Simulation summary

According to HSEsol, B2 TiAu (space group Pm-3m) (at 2.5 GPa) has a calculated band gap E$_g$ of 0.00 eV.
According to r2SCAN, Cd$_2$Pd$_5$Ni (space group I4/mmm) has a volume per atom of 15.5 Å³/atom.
According to SCAN+rVV10, Au$_2$Pd$_2$AgNi (space group P3m1) has a magnetic moment of 0.12 μB/atom.
At the Stillinger-Weber (force field) level, Hg$_7$Se$_5$Te$_2$ (space group R3m) shows a bulk modulus K of 48 GPa.
In experiments on unstrained TaS2 (Fmm2), the volume is 35.06 Å³/atom (diffraction). At the r2SCAN+D3(BJ) level, 4Hb-TaS$_2$ (+3% uniaxial strain along [1-100]) shows a volume per atom of 19.5 Å³/atom.
According to optPBE-vdW, Ga$_4$Ir$_2$Sc (space group R$\bar{3}$m) has an electronic density of states near the Fermi level (within about 0.2 eV) of 0.517 states/eV per atom.
At the HSE06@PBE level, Sn$_4$HfSe$_{10}$ (space group P$\bar{3}$m1) (-1% biaxial strain in the (0001) plane) shows a calculated band gap E$_g$ of 1.14 eV.
According to PBEsol+DMFT, SnAuCo$_2$ (space group P4/mmm) (-1% biaxial strain in the (100) plane) has a max. long-lived d moment (PM state) of 0.556 μB, a largest instantaneous d-shell moment m$_{inst}$ of 1.476 μB and an effective mass enhancement of 1.981.
At the HSE06 level, Pd10Au2SeS (space group I4/mmm) (+2% uniaxial strain along [001]) shows an electronic density of states near the Fermi level (within about 0.4 eV) of 0.402 states/eV per atom.
At the PBEsol level, NbWSi$_4$C$_6$ (space group P3m1) shows an enthalpy of formation of 0.08 eV atom⁻¹.
According to r2SCAN+rVV10, C$_8$H$_6$N$_2$O$_2$S$_4$ (space group P$\bar{1}$) (at 3 GPa) has a hole effective mass m$_h$* harmonically averaged over directions of 0.490 m0.
According to SevenNet-0 (machine-learned potential), Ni$_3$Pt$_2$Pd$_3$Fe$_8$ (space group Amm2) (remark: without LO-TO splitting) has a highest optical phonon frequency at Γ of 310 cm-1.
At the r2SCAN0 level, LuYbLi₂F₈ (space group I-4, no. 82) (remark: 4f levels left out) shows a calculated lowest direct band-gap energy E$_{dir}$ of 11.48 eV.
According to PBEsol, NbCo2 (space group P63/mmc) (-4.5% biaxial strain in the (10-10) plane) has an electronic density of states near the Fermi level (within about 0.4 eV) of 1.359 states/eV per atom, a spin polarisation of the electronic states near the Fermi level of -8.02 %, a highest spin magnetic moment among all atomic sites of 0.748 μB, an E$_{strain}$ of 80.40 meV/atom and a mean in-plane normal stress in the tension-positive convention of -24.76 GPa.
According to SevenNet-l3i5 (machine-learned potential), TaO$_2$ (space group R$\bar{3}$m) (remark: doubtful: it includes the strain energy of another functional's geometry) has an enthalpy of formation of -2.28 eV atom⁻¹.
According to TM, NiCoAu$_5$Fe$_3$ (space group Pm) has an electronic density of states near the Fermi level (within about 0.2 eV) of 0.718 states/eV per atom, a spin polarisation of the electronic states near the Fermi level of -64.71 % and a highest spin magnetic moment among all atomic sites of 2.957 μB.
According to MACE-MPA-0 (machine-learned potential), Bi$_2$ZrSb (space group Cmc2$_1$) has a volume per atom of 26.9 Å³/atom.
According to v2-sregTM, Ta$_5$S$_8$ (space group C2/m) (at 6 GPa) has an electronic density of states near the Fermi level (within about 0.4 eV) of 0.323 states/eV per atom.
At the BLYP level, Cd$_4$FeHf (space group F$\bar{4}$3m) (on the lattice of HfFeZn4) shows a calculated band gap E$_g$ of 0.50 eV.
According to SevenNet-l3i5+D3(BJ) (machine-learned potential), TiZr$_2$S$_4$Se$_2$ (space group P3m1) (+3% uniaxial strain along [11-20]) has a volume per atom of 21.9 Å³/atom.
According to PBEsol, V2CO (space group P63/mmc) (+2.4% shear strain between [0001] and [1-100]) has a calculated band gap E$_g$ of 0.00 eV.
At the r2SCAN level, CaSc2Pt3 (space group P4/mmm) (+3% uniaxial strain along [001], other dimensions held) shows an average nearest-neighbor distance of 2.861 Å, a minimum distance from Pt to its nearest neighbors of 2.775 Å and a d$_{max}$ from Pt to its first coordination shell of 3.321 Å.
According to PBEsol, AlLi$_2$Ba (space group Cmcm) has an electronic density of states near the Fermi level (within about 0.2 eV) of 0.789 states/eV per atom.
According to PBEsol, RhTa (space group P4/nmm) has an electronic density of states near the Fermi level (within about 0.2 eV) of 0.858 states/eV per atom.